PET-OMat-S (machine-learned potential) predicts that HgCdSTe in R3m, no. 160 has a shear modulus (Hill average) of 13.24 GPa, a Young's modulus (Hill average) of 35.86 GPa, an elastic constant C11 of 64.65 GPa, an elastic constant C12 of 30.31 GPa, an elastic constant C13 of 27.49 GPa and an elastic constant C33 of 68.00 GPa.
GFN1-xTB (tight binding) gives CuPt-ordered In2PAs in R3m, no. 160 a shear modulus (Hill average) of 19.45 GPa, a Young's modulus (Hill average) of 52.68 GPa, an elastic constant C11 of 90.34 GPa, an elastic constant C12 of 47.69 GPa, an elastic constant C13 of 42.47 GPa and an elastic constant C33 of 95.70 GPa.
PBE+U gives SnSiO4 in F-43m, no. 216 a shear modulus (Hill average) of 21.85 GPa, a Young's modulus (Hill average) of 61.29 GPa, an elastic constant C11 of 119.5 GPa, an elastic constant C12 of 97.41 GPa and an elastic constant C44 of 34.46 GPa.
r²SCAN gives cubic GeTe a shear modulus (Hill average) of 46.04 GPa, a Young's modulus (Hill average) of 107.2 GPa, an elastic constant C11 of 162.3 GPa, an elastic constant C12 of -1.32 GPa and an elastic constant C44 of 30.70 GPa. Experimentally, GeTe (R3m) has a shear modulus of 20 GPa (resonant ultrasound spectroscopy at room temperature) and a Young's modulus of 50.9 GPa (resonant ultrasound spectroscopy at room temperature).
PET-OMat-S (machine-learned potential) gives HgSiNP in P3m1, no. 156 a shear modulus (Hill average) of 32.39 GPa, a Young's modulus (Hill average) of 86.46 GPa, an elastic constant C11 of 134.1 GPa, an elastic constant C12 of 52.58 GPa, an elastic constant C13 of 54.51 GPa and an elastic constant C33 of 207.9 GPa.
PBE gives cubic perovskite SrSnO3 a shear modulus (Hill average) of 89.27 GPa, a Young's modulus (Hill average) of 222.0 GPa, an elastic constant C11 of 279.1 GPa, an elastic constant C12 of 76.66 GPa and an elastic constant C44 of 82.07 GPa.
MACE-MPA-0 (machine-learned potential) predicts that MnWPAs in P3m1, no. 156 (remark: not the ground state) has a shear modulus (Hill average) of 99.57 GPa, a Young's modulus (Hill average) of 250.2 GPa, an elastic constant C11 of 242.5 GPa, an elastic constant C12 of 103.5 GPa, an elastic constant C13 of 140.1 GPa and an elastic constant C33 of 317.1 GPa.
PET-OMat-S (machine-learned potential) gives GaAl2PAs2 in Cm a shear modulus (Hill average) of 41.72 GPa, a Young's modulus (Hill average) of 104.2 GPa, a Poisson's ratio (Hill average) of 0.249, a Vickers hardness (empirical estimate) of 6.299 GPa, a longitudinal speed of sound in a polycrystal of 5.794 km/s and a transverse speed of sound in a polycrystal of 3.348 km/s.
PET-OMat-S+D3(BJ) (machine-learned potential) gives ZnCdCu4Si2Se8 in Pm, no. 6 a shear modulus (Hill average) of 26.59 GPa and a Young's modulus (Hill average) of 70.70 GPa.
GFN1-xTB (tight binding) predicts that GeSi3 in P3m1, no. 156 has a shear modulus (Hill average) of 41.07 GPa, a Young's modulus (Hill average) of 105.4 GPa, an elastic constant C11 of 143.2 GPa, an elastic constant C12 of 55.23 GPa, an elastic constant C13 of 42.27 GPa and an elastic constant C33 of 162.1 GPa.
rigid-ion Morse (force field) gives MgZn4O5 in R3m, no. 160 a shear modulus (Hill average) of 36.23 GPa, a Young's modulus (Hill average) of 100.3 GPa, an elastic constant C11 of 216.3 GPa, an elastic constant C12 of 118.0 GPa, an elastic constant C13 of 100.4 GPa and an elastic constant C33 of 233.7 GPa.
GFN1-xTB (tight binding) predicts that In6P5As in P3m1, no. 156 has a shear modulus (Hill average) of 23.06 GPa, a Young's modulus (Hill average) of 61.87 GPa, an elastic constant C11 of 97.50 GPa, an elastic constant C12 of 51.33 GPa, an elastic constant C13 of 42.30 GPa and an elastic constant C33 of 120.6 GPa.